Computed values

1. Cd2HgTe3 (space group I-4m2), -2.4% biaxial strain in the (001) plane: WC volume per atom 33.4 Å3/atom
2. barium palladium arsenide (BaPd$_{2}$As$_{2}$) (space group P4/mmm, #123): PBE volume per atom 22.5 Å3/atom
3. In$_{3}$Ga$_{2}$P$_{2}$As$_{3}$ (space group R3m, #160), at a pressure of 2 GPa: PBEsol volume per atom 24.1 Å3/atom
4. SrMgOS (space group R3m, #160), at a pressure of 12 GPa: PBE volume per atom 15.8 Å3/atom
5. Ba2CdGeO5 (space group Pmm2), at 3 GPa: MACE-MPA-0 (machine-learned potential) volume per atom 16.9 Å3/atom
6. hafnium niobium nitride (Hf$_{2}$NbN$_{3}$) (space group I4/mmm, #139), [001] axis strained uniaxially by +1.2%: PBEsol volume per atom 11.2 Å3/atom
7. Hg$_{2}$Zn$_{3}$S$_{2}$Se$_{3}$ (space group R3m, #160): PET-OMat-S (machine-learned potential) volume per atom 24.9 Å3/atom
8. gallium telluride (Ga$_{7}$Te$_{10}$) (space group R32, #155): PBEsol volume per atom 30.7 Å3/atom [lab value: volume 31.10 Å³/atom (diffraction)]
9. intermetallic Lu$_{2}$Mn$_{5}$Zn$_{12}$ (space group R$\bar{3}$m, #166): PBE volume per atom 15.5 Å3/atom
10. titanium tin sulfide (TiSnS$_{4}$) (space group P$\bar{3}$m1, #164), -0.8% (0001) biaxial strain: SevenNet-0+D3(BJ) (machine-learned potential) volume per atom 20.0 Å3/atom
11. In$_{2}$B$_{3}$N$_{5}$ (space group Fmm2, #42): rev-vdW-DF2 volume per atom 11.5 Å3/atom
12. intermetallic Li$_{2}$AgAl (space group F$\bar{4}$3m, #216): LAK volume per atom 16.0 Å3/atom [lab value: volume 16.00 Å³/atom (diffraction)]
13. rock-salt tin telluride: r2SCAN+SOC volume per atom 32.3 Å3/atom [lab value: volume 31.55 Å³/atom (diffraction)]
14. Au (space group Fm-3m): PBEsol volume per atom 16.9 Å3/atom [lab value: volume 16.88 Å³/atom (293 K, diffraction)]
15. indium gold oxide (InAuO) (space group Cmme, #67): PBEsol volume per atom 19.7 Å3/atom
16. barium zirconium hafnium oxide (Ba$_{2}$ZrHfO$_{6}$) (space group P4/mmm, #123), at a pressure of 10 GPa: PBE volume per atom 14.2 Å3/atom
17. hafnium tantalum oxide (HfTaO$_{4}$) (space group R$\bar{3}$m, #166): PBE volume per atom 10.7 Å3/atom
18. beta-SnSe (space group Cmcm): r2SCAN+rVV10 volume per atom 26.6 Å3/atom [lab value: SnSe (Fm-3m): volume 27.27 Å³/atom (diffraction)]
19. zirconium hafnium oxide (ZrHfO$_{4}$) (space group P$\bar{4}$m2, #115), at a pressure of 6 GPa: PET-OMAD-S (machine-learned potential) volume per atom 10.6 Å3/atom
20. Re3B (space group Cmcm), at 8 GPa: PBE+rVV10L volume per atom 12.2 Å3/atom [lab value: Re3B (Cmcm) at ambient pressure: volume 12.21 Å³/atom (diffraction)]
21. Nb$_{2}$Mo$_{2}$GeSi$_{7}$ (space group P4mm, #99): rev-vdW-DF2 volume per atom 14.5 Å3/atom
22. BaSrZrTiO$_{6}$ (space group I$\bar{4}$, #82): SevenNet-l3i5 (machine-learned potential) volume per atom 13.8 Å3/atom
23. RuCo3Si8 (space group Cmmm), -1.5% biaxial strain in the (001) plane: PBEsol volume per atom 12.9 Å3/atom
24. intermetallic CoCu (space group Cmmm, #65): MACE-MPA-0 (machine-learned potential) volume per atom 11.6 Å3/atom
25. L12 Pd$_{3}$Au, -2% (110) biaxial strain: PBE volume per atom 15.7 Å3/atom
26. Ti$_{2}$Ta$_{2}$Si$_{3}$Ge (space group Pmm2, #25), +1.2% (001) biaxial strain: MACE-MPA-0 (machine-learned potential) volume per atom 16.0 Å3/atom
27. lithium bismuth titanium oxide (LiBiTi$_{2}$O$_{6}$) (space group R3, #146), +1% (0001) biaxial strain: r2SCAN+SOC volume per atom 11.7 Å3/atom
28. yttrium gallium aluminum nitride (YGa$_{3}$Al$_{2}$N$_{6}$) (space group P3m1, #156): PBE volume per atom 12.4 Å3/atom
29. α-tin: PBEsol volume per atom 34.8 Å3/atom [lab value: volume 34.19 Å³/atom (diffraction)]
30. AgMo7 (space group Im-3m): PBEsol volume per atom 15.4 Å3/atom
31. hcp titanium, -2.4% (10$\bar{1}$0) biaxial strain: MEAM (force field) volume per atom 17.2 Å3/atom [lab value: unstrained Ti (P63/mmc): volume 17.66 Å³/atom (diffraction)]
32. Y$_{2}$O$_{3}$ (yttrium oxide) (space group Pbcn, #60): PET-OMat-S (machine-learned potential) volume per atom 14.3 Å3/atom [lab value: Y2O3 (Ia-3): volume 14.81 Å³/atom (diffraction)]